Simulation summary

Calculations on cubic perovskite lead(II) titanate with GGA-PBEsol yield a volume of 12.0 Å³/atom. In experiments on PbTiO3 (P4mm), the volume is 12.62 Å³/atom (298 K, diffraction). With GFN1-xTB (tight binding), we obtain for W3NbS8 (P-6m2) (under 1.5 GPa) a volume of 16.5 Å³/atom. Calculations on beta-plumbous fluoride ((111) biaxial strain, ε = +3%) with DFT-LDA yield a strain energy of 9.085 meV/atom and an average in-plane stress (tensile positive) of 2.956 GPa. Calculations on Rb2CuAsCl6 (P-3m1) with PBE+D3 (remark: doubtful: it includes the strain energy of another functional's geometry) yield a formation energy per atom of -1.29 eV atom⁻¹. Calculations on Sn2FeMn5 (Amm2) with DFT-LDA yield a magnetization M of 2.19 μB per atom. With GGA-PBEsol, we obtain for a sheet of SbI3 (+0.8% biaxial strain in its plane) a strain energy of 0.254 meV/atom and an avg. in-plane σ2D (tension > 0) of 0.128 N/m. With SevenNet-0 (machine-learned potential), we obtain for GeSc2Se2Te2 (Pmm2) a volume of 26.8 Å³/atom. With SCAN, we obtain for AlB3N4 (P-4m2) ((110) biaxial strain, ε = +3%) an average electron effective mass of 0.47 m0. Calculations on Cr3As2O8 (P21/c) with PBE+U yield a unit-cell edge length a of 6.426 Å, a lattice parameter b of 5.114 Å, a cell parameter along the c axis of 10.83 Å and a conventional unit cell angle β of 92.20 °. With rev-vdW-DF2, we obtain for SnBi4Te7 (P-3m1) (+2.4% biaxial strain in the (0001) plane) a strain energy of 7.192 meV/atom and an average in-plane stress (tensile positive) of 1.371 GPa. Calculations on ordered AlTe0.5Se0.5 (R3m) with optB88-vdW (remark: doubtful) yield an average electron effective mass of 0.44 m0. Calculations on Al2Ni9Er (P4/mmm) with GGA-PBE yield a volume of 12.1 Å³/atom. With r2SCANh, we obtain for HgCdSSe (Pmm2) a calculated lowest direct band-gap energy E_dir of 0.847 eV. Calculations on PbSi4C3Ge2 (R3m) (under 2 GPa) with r2SCAN+rVV10 yield a volume of 14.8 Å³/atom. Calculations on AgLi4Br5 (I4/mmm) (under 2 GPa) with GGA-PBE yield a relative change in volume ΔV/V0 of -5.944 %. Calculations on AlMnLa2O6 (P4/mmm) (under 8 GPa) with GGA-PBE yield a volume of 11.0 Å³/atom.